Simulation summary

We ran BLYP on calcite calcium carbonate (space group R-3c) and found that its shear modulus of a randomly oriented polycrystal is 32.1 GPa, its aggregate Young's modulus is 83.7 GPa, its isotropic Poisson's ratio is 0.304, its C11 is 142 GPa, its C12 is 53.4 GPa and its C13 is 48.6 GPa. In the lab, it shows a shear modulus of 31.7 GPa (calcite), a Young's modulus of 84.3 GPa (calcite), a Poisson's ratio of 0.32 (calcite, isotropic polycrystalline average), a C11 of 144.5 GPa (calcite, single crystal, 298 K), a C12 of 53.9 GPa (calcite) and a C13 of 51.1 GPa (calcite).
We ran revPBE+D3 on SrMn2As2 (space group P-3m1) and found that its volume per atom is 21.3 A^3/atom.
When L21 Ni2TaAl is calculated with optB88-vdW, the enthalpy of formation is -0.47 eV atom⁻¹.
We ran B3LYP on perovskite holmium cobaltite (remark: 4f levels left out) and found that its theoretical minimum direct energy gap is 3.38 eV.
We ran r2SCAN on bismuth tungstate (space group Pca2_1) and found that its volume per atom is 13.9 A^3/atom. In experiments on Bi2WO6 (Pca21), the volume is 13.53 Å³/atom (296 K, diffraction).
When T1-pentamolybdenum trisilicide is calculated with r2SCAN, the enthalpy of formation is -0.40 eV atom⁻¹. As measured, Mo5Si3 (I4/mcm) has a formation enthalpy of -305.6 kJ/mol (298 K, direct synthesis calorimetry).
When iridium disulfide (space group Pnma) is calculated with PBE+D3, the theoretical minimum direct energy gap is 0.63 eV. When it is measured, the optical gap is 0.9 eV (300 K, direct).
When zinc-blende beryllium telluride is calculated with revPBE (remark: of the electrons alone, at long wavelengths), the refractive index is 2.71 and the birefringence δ is 0.000. When it is measured, the refractive index is 2.65 (at 589 nm).
We ran vdW-DF-cx on zinc-blende cadmium selenide (space group F-43m) and found that its volume per atom is 28.4 A^3/atom. In experiments on CdSe (P63mc), the volume is 28.05 Å³/atom (diffraction).
When cadmium antimonide (space group Pbca) (geometry: r2SCAN-rVV10) is calculated with HISS, the theoretical energy gap is 0.72 eV. In the lab, CdSb (Pbca) shows a band gap of 0.45 eV (300 K, quoted from Ermanis and Miller).
We ran r2SCAN-L on zinc-blende cadmium telluride and found that its theoretical minimum direct energy gap is 1.03 eV. When it is measured, the band gap is 1.44 eV (β, 300 K).
When hexagonal iron germanide is calculated with revTPSS, the spin contribution to the Fe magnetic moment is 1.54 μB. Experiment gives FeGe (P6/mmm) an ordered moment of 1.5 μB (B35-type hexagonal kagome (CoSn type), single crystal, for Fe, neutron scattering).
We ran r2SCAN+rVV10 on Be2C (space group Fm-3m) and found that its binding energy per atom relative to free atoms is 5.46 eV atom⁻¹. Experiment gives it a cohesive energy of 5.12 eV per atom (cubic, atomization energy from thermochemical data at 298 K).
We ran HSE06+D3 on antifluorite magnesium stannide (space group Fm-3m) (remark: of the electrons alone, at long wavelengths) and found that its refractive index is 3.84 and its birefringence δ is 0.000. Experiment gives Mg2Sn (Fm-3m) a refractive index of 4.2 (at 550 nm, approximate value).
When chromium tetraphosphide (space group C2/c) is calculated with LDA, the spin contribution to the Cr magnetic moment is 0.00 μB.
We ran an optimally tuned hybrid with spin-orbit coupling on lanthanum copper oxysulfide (space group P4/nmm) (structure from r2SCAN relaxation) and found that its theoretical energy gap is 3.17 eV. In the lab, LaCuOS (P4/nmm) shows a band gap of 3.14 eV (tetragonal layered LaCuOS-type, powder, optical absorption edge).
When KAl3(SO4)2(OH)6 (space group R-3m) is calculated with AM05, the C33 is 59.2 GPa, the C44 is 35.8 GPa and the C66 is 66.0 GPa.
We ran SCAN on BIBO (bismuth triborate) and found that its volume per atom is 11.2 A^3/atom. In the lab, it shows a volume of 11.13 Å³/atom (diffraction).
When CuSe3Br (space group Pmna) is calculated with optB88-vdW, the volume per atom is 25.7 A^3/atom. When CuSe3Br (Pmna) is measured, the volume is 24.80 Å³/atom (diffraction).
When tetragonal TiRh is calculated with MS2, the longitudinal acoustic velocity (v_L) is 5.85 km s⁻¹, the transverse sound velocity v_t is 2.69 km s⁻¹ and the Θ_D is 368 K. Measurements on TiRh (phase not stated) find a Debye temperature of 383 K (calorimetric).
When CdI2-type germanium diiodide is calculated with vdW-DF3-opt2, the volume per atom is 35.2 A^3/atom. When GeI2 (P-6m2) is measured, the volume is 32.94 Å³/atom (diffraction).
When Cs3Bi2I6Cl3 (space group P-3m1) is calculated with r2SCAN+rVV10, the unit-cell edge length a is 8.231 Å and the lattice parameter c is 9.941 Å. In experiments on it, a = 8.244, c = 10.034 Å (trigonal layered <111> halide perovskite, 300 K, synchrotron powder XRD refinement).
We ran r2SCAN+rVV10 on vanadium(III) chloride (space group R-3) and found that its volume per atom is 22.9 A^3/atom. Measurements on it find a volume of 22.62 Å³/atom (diffraction).
We ran r2SCAN0 on Bi2I4O13 (space group P2_12_12_1) and found that its unit-cell edge length a is 5.751 Å, its lattice constant b is 12.330 Å and its lattice parameter c is 16.800 Å. Experiment gives it a = 5.683, b = 12.394, c = 16.849 Å (163 K, diffraction, on the paper's own axes).
When distorted-rutile niobium dioxide (space group I4_1/a) is calculated with RPBE, the unit-cell edge length a is 13.896 Å and the lattice parameter c is 6.076 Å. Experiment gives NbO2 (I41/a) a = 13.71, c = 5.985 Å (tetragonal, superstructure cell of rutile type).
We ran r2SCAN+rVV10 on rock-salt YS (space group Fm-3m) and found that its binding energy per atom relative to free atoms is 6.02 eV atom⁻¹.
When orthorhombic perovskite NaOsO3 is calculated with r2SCAN+D3, the C33 is 271 GPa, the C44 is 73.1 GPa and the C66 is 80.3 GPa.
We ran optB88-vdW on TlSe-type thallium indium diselenide and found that its bulk modulus B is 28 GPa.
We ran evGW0 on chalcopyrite CdSnP2 (space group I-42d) (on the r2SCAN+rVV10 structure) and found that its theoretical minimum direct energy gap is 1.23 eV. Experiment gives it a band gap of 1.16 eV (300 K, reflectance spectra).
We ran PBEsol on NaI (space group Fm-3m) and found that its unit-cell edge length a is 6.405 Å. As measured, it has a = 6.462 Å (NaCl structure).
We ran PBE0 on BiCuOSe (space group P4/nmm) and found that its volume per atom is 17.3 A^3/atom.
When zircon-type lutetium orthovanadate (space group I4_1/amd) is calculated with BLYP (remark: the highest polar mode's), the Γ-point TO mode frequency is 776 cm-1.